DFT results

Compound  Space group  Case  Functional  Remark  Result  experiment
CoCu  Cmmm  -  PBEsol  -  largest Cu–ligand distance in the first coordination shell 2.901 Å  -
CdMgTe4Zn2  P3m1  -  SevenNet-l3i5 (machine-learned potential)  -  ΔE_f -0.56 eV/atom  -
AlAs2I2Nb  P2/m  -  LDA  -  DOS within ~0.2 eV of E_F 0.631 states/eV per atom  -
CHfO6Si  P1  +2% equibiaxial strain in (100)  PBEsol  -  unit-cell edge length a 4.286 Å; lattice constant b 5.135 Å; unit-cell edge length c 5.365 Å; volumetric mass density 4.798 g/cm³; average nearest-neighbour interatomic distance 1.526 Å; d_min(C–first shell) 1.330 Å  -
Cu2In2S3Se  C2  -  PET-MAD-S 1.6 (machine-learned potential)  -  atomic volume 22.0 Å³ per atom  -
NbO4Sn  Cmmm  pressurized to 3 GPa  r2SCAN+rVV10  -  DOS within ~0.2 eV of E_F 0.235 states/eV per atom  -
O5WZr  Pm  -1% equibiaxial strain in (001)  BLYP  -  calculated smallest valence-to-conduction band gap at the same k-point 1.155 eV  -
cubic strontium difluoride  Fm-3m  +1% biaxial (110) strain at constant perpendicular cell length  PBEsol  -  average nearest-neighbour interatomic distance 2.504 Å; d_min(F–first shell) 2.504 Å; largest F–ligand distance in the first coordination shell 2.515 Å  -
Na3V3RhO8  C2/m  -  PBE+U  -  calculated lowest unoccupied minus highest occupied band energy on the Brillouin-zone sampling grid (can exceed the band gap, 0 if smaller than 0.1 eV) 0.15 eV  -
Mo3Pd  Pm-3m  -  EAM (force field)  -  lowest optical phonon frequency at Γ (imaginary shown as negative) 125.2 cm⁻¹  -
Ni3PtSi4  R3  -  PBE  -  ΔE_f -0.37 eV/atom  -
In2AlAsSb2  P3m1  +3% biaxial strain in the (0001) plane  r²SCAN  doubtful: the gap is so narrow that the bands may be crossed or inverted  calculated smallest valence-to-conduction band gap at the same k-point 0.144 eV  -
InN3ScY  Cm  -  PET-OMat-S (machine-learned potential)  -  ΔE_f -1.12 eV/atom  -
SSeZr  P3m1  -  optB88-vdW  -  calculated VBM–CBM gap 0.57 eV  SSeZr (alloy, P-3m1): band gap 1.32 eV (optical absorption)
2H-plumbous iodide  -  -  r2SCAN+rVV10  -  calculated smallest valence-to-conduction band gap at the same k-point 2.590 eV  band gap 2.4 eV
wurtzite gallium monophosphide  -  -  MACE-MPA-0 (machine-learned potential)  -  VRH shear modulus G 42.13 GPa; aggregate Young's modulus Y (VRH) 107.7 GPa; second-order elastic constant C11 134.2 GPa; second-order elastic constant C12 55.74 GPa; second-order elastic constant C13 41.75 GPa; second-order elastic constant C33 186.4 GPa  GaP (F-43m): shear modulus 56.5 GPa, Young's modulus 142 GPa
Al2GaInS6  Cm  -  vdW-DF-cx  doubtful  effective mass of electrons 0.58 m₀  -
Al2AsGa2Sb3  Fmm2  -  PBE  -  calculated VBM–CBM gap 0.30 eV  -
MoN6Nb2Ta2V  P-6  [0001] axis strained uniaxially by +1%  r²SCAN  -  DOS within ~0.4 eV of E_F 0.340 states/eV per atom; ΔE vs. the undeformed cell 1.834 meV atom⁻¹; σ (uniaxial, tension positive) 5.432 GPa  -
PtIrSi  Pm  -  MACE-MPA-0 (machine-learned potential)  -  ΔE_f -0.49 eV/atom  -
Au3Hf  R-3m  -  PET-OMat-S (machine-learned potential)  -  ΔE_f -0.37 eV/atom  -
Al2As3Ga2P  Cm  under uniaxial strain of +2% in the [100] direction, other dimensions fixed  PBE+D4  -  effective mass of electrons 0.08 m₀  -
LaYO3 (lanthanum yttriate)  P-3m1  -  HSE06@PBE  -  calculated smallest valence-to-conduction band gap at the same k-point 5.684 eV  -
2H-SnS2  P-3m1  at 6 GPa  PET-MAD-S 1.6+D3(BJ) (machine-learned potential)  -  atomic volume 20.3 Å³ per atom  -